Computed values

* RuCo (Pm), +1.5% biaxial strain in the (001) plane: SevenNet-l3i5 (machine-learned potential) E(ε) − E(0) 6.596 meV/atom, average in-plane stress (tensile positive) 5.423 GPa
* Y$_2$Pt$_2$BiSb (R3m, #160): MACE-MPA-0 (machine-learned potential) lowest zone-center optical phonon frequency (negative if imaginary) 57.59 1/cm
* Ni4SiGe3 (Pm), +3% biaxial strain in the (100) plane, other dimensions held: PBEsol average distance from each atom to its closest neighbor 2.339 Å, distance from germanium to the closest atom in its first coordination shell 2.350 Å, d$_{max}$ from Ge to its first coordination shell 2.876 Å
* Pb$_2$ZrGeO$_6$ (Amm2, #38), -3.6% isotropic strain within the (100) plane: PBEsol (remark: without LO-TO splitting) ω$_{max}$(Γ) 714 1/cm
* Er$_2$CrZn$_8$ (P4/mmm, #123): PBE mean atomic volume 18.8 A^3/atom
* Hf$_2$Ti$_2$S$_4$TeSe$_3$, two-dimensional structure, +1.5% uniaxial strain along the shortest lattice vector, other dimensions fixed: PBEsol E(ε) − E(0) 1.653 meV/atom, uniaxial stress as force per unit width (positive for tension) 1.046 N/m
* Ge (Ia$\bar{3}$, #206), (110)-plane biaxial strain: +3%, cell clamped out of plane: PET-OMat-S (machine-learned potential) E(ε) − E(0) 14.72 meV/atom, average in-plane stress (tensile positive) 3.458 GPa
* RbBi (P4/mmm, #123): PBEsol density 6.933 g/cm^3, average distance from each atom to its closest neighbor 3.496 Å, cell parameter a 3.496 Å, unit cell dimension c 5.770 Å, average Rb-site bond length (12 nearest neighbors) 3.698 Å
* K$_2$TaAsO$_6$ (Fm$\bar{3}$m, #225): LDA (remark: doubtful: it includes the strain energy of another functional's geometry) heat of formation -2.45 eV per atom
* V2S5 (I4/mmm): PBE mean atomic volume 29.3 A^3/atom
* CrFeCuIn (P4mm), at 4 GPa: PBEsol (remark: not the ground state) mean atomic volume 13.6 A^3/atom
* wurtzite InSb: PBE+D3(BJ) lowest zone-center optical phonon frequency (negative if imaginary) 20.80 1/cm
* MnS (P6$_3$/mmc, #194), under an applied pressure of 2 GPa: PBE mean atomic volume 12.9 A^3/atom [lab value: MnS (F-43m) at ambient pressure: volume = 21.95 Å³/atom (diffraction)]
* HfSnO$_4$ (R$\bar{3}$m, #166): TPSS m$_e$* 0.35 m₀
* SnPtS$_4$ (P$\bar{3}$m1, #164), -1% isotropic strain within the (0001) plane: PBE+D3(BJ) out-of-plane strain normal to (0001) 1.465 %
* Sr2RuSnO6 (P4/mmm): SevenNet-0 (machine-learned potential) lowest zone-center optical phonon frequency (negative if imaginary) 47.98 1/cm
* HfSnS$_2$Se$_2$, two-dimensional structure: PBEsol work function φ 5.88 eV
* CaSe2 (I4/mmm): r2SCAN heat of formation -1.36 eV per atom
* Ag2In2Si (Cm), at 8 GPa: PBEsol mean atomic volume 17.7 A^3/atom
* HgCdS$_2$ (P3m1, #156): PBE (remark: doubtful) heat of formation -0.42 eV per atom
* Fe2CoNi2 (I4mm): r2SCAN DOS near E$_F$ (about ±0.2 eV) 0.838 states/eV per atom, electron spin polarization in an energy window around E$_F$ -67.53 %, maximum atom-resolved spin moment 3.135 μ_B
* CoFe (Fd$\bar{3}$m, #227): PBE (remark: doubtful: it includes the strain energy of another functional's geometry) total-energy difference E − E(ordered R$\bar{3}$m) 12.80 meV/atom
* LaPt$_3$B (Pm$\bar{3}$m, #221), under an applied pressure of 4 GPa: PBEsol mean atomic volume 16.3 A^3/atom
* Ti$_4$VCN$_4$ (R3m, #160): PBE cell parameter a 2.996 Å, unit cell dimension c 36.66 Å, density 5.426 g/cm^3, average distance from each atom to its closest neighbor 2.105 Å, distance from carbon to the closest atom in its first coordination shell 2.071 Å, d$_{max}$ from C to its first coordination shell 2.120 Å
* WReSSe$_3$ (P3m1, #156): r2SCAN magnetic moment per atom 0.15 Bohr magnetons per atom
* SnO$_2$, two-dimensional structure: HSE06 electron affinity (EA) 5.17 eV
* Cr$_2$MoO$_9$ (P4/mmm, #123), under an applied pressure of 2.5 GPa: AM05 (remark: doubtful) DOS near E$_F$ (about ±0.4 eV) 0.459 states/eV per atom
* Hg3SiO5 (P4/nmm): MACE-MPA-0 (machine-learned potential) mean atomic volume 14.4 A^3/atom
* ZnHgSeTe (P3m1, #156): MS2 (remark: doubtful: so small a gap may close between the k-points) calculated band-gap energy 0.03 eV
* AlPO4 (I-4), -1.5% biaxial strain in the (001) plane: PBEsol lowest zone-center optical phonon frequency (negative if imaginary) 125.3 1/cm
* ThPt$_2$Ge$_2$ (I4/mmm, #139): PET-OMat-S (machine-learned potential) (remark: without LO-TO splitting) ω$_{max}$(Γ) 249 1/cm
* YFeO$_3$ (R$\bar{3}$c, #167), lattice parameters set to YAlO$_3$ values: PBEsol magnetic moment per atom 0.46 Bohr magnetons per atom